According to hybrid DFT (HSE06), Ba3SnTi2O9 (Amm2, No. 38) (remark: doubtful: the step to a band edge, which was taken from another method's bands, may not hold here) has a calculated minimum vertical band gap of 4.261 eV. According to hybrid DFT (HSE06), CsLuTi2O6 (Amm2, No. 38) has a calculated minimum vertical band gap of 4.837 eV. According to hybrid DFT (HSE06), stishovite (SiO2) (P42/mnm) (at 12 GPa) has a calculated minimum vertical band gap of 7.865 eV. Experiment gives SiO2 (P42/mnm) at ambient pressure an optical gap of 8.75 eV (single crystal, 290 K, optical absorption threshold). According to DFT (PBE), GeSc2S2Te2 (I-4m2) has a calculated minimum vertical band gap of 0.634 eV. At the DFT (r2SCAN) level, defect chalcopyrite HgGa2Te4 (I-4, No. 82) shows a calculated minimum vertical band gap of 1.088 eV. At the PBE+D3(BJ) level, SiSe2 (Ibam, No. 72) shows a calculated minimum vertical band gap of 1.736 eV. At the hybrid DFT (HSE06) level, Sr4AlVO8 (C2/m) shows a calculated minimum vertical band gap of 2.464 eV. At the hybrid DFT (HSE06) level, InAlP2 (P3m1, No. 156) shows a calculated minimum vertical band gap of 2.300 eV. In experiments on In0.5Al0.5P (zincblende random alloy, F-43m), the smallest direct gap is 2.6 eV (film, low-temperature optical absorption). According to DFT (PBE), tetragonal BaO2 (I4/mmm) (+3% uniaxial strain along [110]) has a calculated minimum vertical band gap of 2.255 eV. According to hybrid DFT (HSE06), LaAgOS (P4/nmm) has a calculated minimum vertical band gap of 2.388 eV. According to HSEsol, In2ScAlN4 (Pm, No. 6) (+3% isotropic strain within the (100) plane) has a calculated minimum vertical band gap of 1.962 eV. At the DFT (PBEsol) level, K2ClBr (C2/m, No. 12) shows a calculated minimum vertical band gap of 4.533 eV.